DFT results

- ZrTiO4 (space group P-4m2), at 20 GPa: HSE calculated minimum direct band gap 4.074 eV [lab value: ZrTiO4 (alloy, Pbcn) at ambient pressure: band gap 3.65 eV (diffuse reflectance at room temperature)]